1. triclinic CsOsO<sub>3</sub>F<sub>3</sub> (P-1): r2SCAN+rVV10 ΔH<sub>f</sub> -1.89 eV/atom
2. orthorhombic Sc<sub>3</sub>NiSi<sub>6</sub> (scandium nickel silicide) (Immm), NSP calculation: DFT (r2SCAN) ΔH<sub>f</sub> -0.62 eV/atom
3. tetragonal GeAs<sub>2</sub>O<sub>5</sub> (I-4): DFT-PBE ΔH<sub>f</sub> -1.33 eV/atom
4. Ba2CeTaO6 (C2/m): DFT (r2SCAN) ΔH<sub>f</sub> -3.39 eV/atom
5. tetragonal KH<sub>2</sub>PO<sub>4</sub> (I-42d): DFT (r2SCAN) ΔH<sub>f</sub> -1.95 eV/atom [experiment: formation enthalpy = -362.7 kcal/mol (298 K)]
6. orthorhombic BaBiAuO<sub>2</sub> (barium bismuth gold oxide) (Cmcm): r2SCAN+rVV10 ΔH<sub>f</sub> -1.53 eV/atom
7. hexagonal intermetallic Pd<sub>2</sub>PbBi (P-6m2): DFT (r2SCAN) ΔH<sub>f</sub> -0.29 eV/atom
8. Ag2FeSnS4 (I-42m): hybrid DFT (HSE06) ΔH<sub>f</sub> -0.47 eV/atom [experiment: formation enthalpy = -330.2 kJ/mol, or -0.4278 eV/atom (298 K, solid-state EMF)]
9. tetragonal Ba<sub>2</sub>PtH<sub>2</sub> (barium platinum hydride) (I4/mmm): DFT (r2SCAN) ΔH<sub>f</sub> -0.64 eV/atom
10. monoclinic Li<sub>4</sub>MgReO<sub>6</sub> (lithium magnesium rhenium oxide) (C2): DFT (r2SCAN) ΔH<sub>f</sub> -2.23 eV/atom
11. rhombohedral Hf<sub>2</sub>ZrN<sub>4</sub> (hafnium zirconium nitride) (R-3m): DFT-PBE ΔH<sub>f</sub> -1.50 eV/atom
12. orthorhombic BaTiSe<sub>3</sub> (barium titanium selenide) (C222<sub>1</sub>): DFT (r2SCAN) ΔH<sub>f</sub> -1.76 eV/atom
13. tetragonal MnSc<sub>4</sub>S<sub>5</sub> (manganese scandium sulfide) (I4/m): r2SCAN+rVV10 ΔH<sub>f</sub> -1.93 eV/atom
14. triclinic KLuP<sub>2</sub>S<sub>6</sub> (P-1): DFT (r2SCAN) ΔH<sub>f</sub> -1.05 eV/atom
15. monoclinic Cs<sub>2</sub>KSi<sub>2</sub>O<sub>3</sub>(OH)<sub>5</sub> (Cm): DFT (r2SCAN) ΔH<sub>f</sub> -1.97 eV/atom
16. skutterudite CeOs<sub>4</sub>P<sub>12</sub>: r2SCAN+rVV10 ΔH<sub>f</sub> -0.72 eV/atom